Computed values

KMg4PAs2 (P4/mmm), at 1 GPa by GLLB-SC -> hole conductivity effective mass (directional harmonic mean) 0.684 mₑ
SiI3At (Pmn21) by rev-vdW-DF2 -> hole conductivity effective mass (directional harmonic mean) 0.960 mₑ
BeCd2Se2Te (P3m1) by r²SCAN -> hole conductivity effective mass (directional harmonic mean) 0.288 mₑ, polycrystalline shear modulus in the Voigt-Reuss-Hill approximation 19.93 GPa, Young's modulus (Voigt–Reuss–Hill average) 53.16 GPa, single-crystal elastic constant C11 80.13 GPa, single-crystal elastic constant C12 36.46 GPa
bismuth oxyselenide (I4/mmm), +1.5% shear strain between [001] and [100] by PBEsol (remark: doubtful) -> hole conductivity effective mass (directional harmonic mean) 0.468 mₑ; vs experiment: unstrained Bi2O2Se (I4/mmm): hole mass 0.3 m_e (single crystal, transverse, ARPES)
fluorine (I-43m) by HSE06+D3 (remark: doubtful) -> hole conductivity effective mass (directional harmonic mean) 6.676 mₑ
zirconium trisulfide (Cmcm) by rMS-RPBEl -> hole conductivity effective mass (directional harmonic mean) 0.940 mₑ; vs experiment: ZrS3 (P21/m): hole mass 0.49 m_e (along a, nano-ARPES)
Sc2Ga4AlInO12 (C2), +1% uniaxial strain along [100] by PBEsol (remark: doubtful) -> hole conductivity effective mass (directional harmonic mean) 2.354 mₑ
AgCuBi2O2S2 (P-4m2) by LDA -> hole conductivity effective mass (directional harmonic mean) 0.509 mₑ
GdInS2 (R-3m) by PBEsol -> hole conductivity effective mass (directional harmonic mean) 0.252 mₑ
NaLaHf2O6 (R3) by PBEsol (remark: doubtful) -> hole conductivity effective mass (directional harmonic mean) 3.551 mₑ, single-crystal elastic constant C11 288.2 GPa, single-crystal elastic constant C44 61.44 GPa
Rb2SrCdAs2 (P-4m2) by HSE06 (remark: doubtful) -> hole conductivity effective mass (directional harmonic mean) 0.884 mₑ
C12H8AgN5O3 (C2) by LDA -> hole conductivity effective mass (directional harmonic mean) 3.426 mₑ
SnPtSSe3 (Cm) by LAK -> hole conductivity effective mass (directional harmonic mean) 0.500 mₑ, median photon energy hν for optical transitions 3.950 eV
Sn2H2Cl4 (P21/c) by LDA (remark: doubtful: it relaxed to a cell whose proportions differ from the given one's by over 8%) -> hole conductivity effective mass (directional harmonic mean) 1.056 mₑ
Sr2OTe (P4/nmm) by OFR2 -> hole conductivity effective mass (directional harmonic mean) 0.692 mₑ
C6H12Se2 (P-1), at 1.5 GPa by r2SCAN+D3(BJ)-ATM (remark: doubtful) -> hole conductivity effective mass (directional harmonic mean) 3.653 mₑ
LiICl2 (P63/mmc) by r²SCAN -> hole conductivity effective mass (directional harmonic mean) 0.926 mₑ
C22H12O4 (P-1) by rVV10 -> hole conductivity effective mass (directional harmonic mean) 8.016 mₑ
BaAlGeH (P3m1), +0.5% uniaxial strain along [0001] by LDA -> hole conductivity effective mass (directional harmonic mean) 0.618 mₑ, ΔE vs. the undeformed cell 0.050 meV/atom, uniaxial stress σ (positive in tension) 0.244 GPa
SnBi4S7 (Cm) by PBEsol -> hole conductivity effective mass (directional harmonic mean) 0.372 mₑ
In2AsPS6 (Pmmm) by AM05 -> hole conductivity effective mass (directional harmonic mean) 0.992 mₑ
scandium thiophosphate (P-1), -0.75% biaxial strain in the (001) plane by rev-vdW-DF2 -> hole conductivity effective mass (directional harmonic mean) 1.217 mₑ, ΔE vs. the undeformed cell 0.721 meV/atom, avg. in-plane stress (+ = tension) -0.612 GPa
CaMgO4 (P-1), P-1 order with 58% unlike pairs by PBEsol -> hole conductivity effective mass (directional harmonic mean) 2.051 mₑ, energy relative to the P21/c ordering 13.21 meV/atom
ordered Ge0.5Si0.5O2 (Fdd2) by MS0 -> hole conductivity effective mass (directional harmonic mean) 2.372 mₑ
C7H9NO2S (P1), at 1 GPa by HSE06+D3 (remark: doubtful) -> hole conductivity effective mass (directional harmonic mean) 2.462 mₑ
C4H8N3O4P (P1), at 1.5 GPa by rVV10 (remark: doubtful) -> hole conductivity effective mass (directional harmonic mean) 4.272 mₑ
AgYTe2 (I-42d) by TM -> hole conductivity effective mass (directional harmonic mean) 1.158 mₑ
Y3GaO6 (Cmc21), +2% biaxial strain in the (001) plane by LMBJ (remark: doubtful) -> hole conductivity effective mass (directional harmonic mean) 2.048 mₑ
NaLiGeTeO6 (R3), on the lattice of NaLiTiTeO6 by WC -> hole conductivity effective mass (directional harmonic mean) 4.635 mₑ
K4ZnAsP (R3m) by r²SCAN (remark: doubtful) -> hole conductivity effective mass (directional harmonic mean) 2.435 mₑ
SnPt2Se6 (C2/m), +1% uniaxial strain along [010], other dimensions held by r2SCAN+D3(BJ) (remark: doubtful: a control may not isolate what it is meant to, or may not be quite as described) -> hole conductivity effective mass (directional harmonic mean) 0.479 mₑ
CH4N2Se (P-421m) by r2SCAN+D3(BJ) (remark: doubtful) -> hole conductivity effective mass (directional harmonic mean) 2.163 mₑ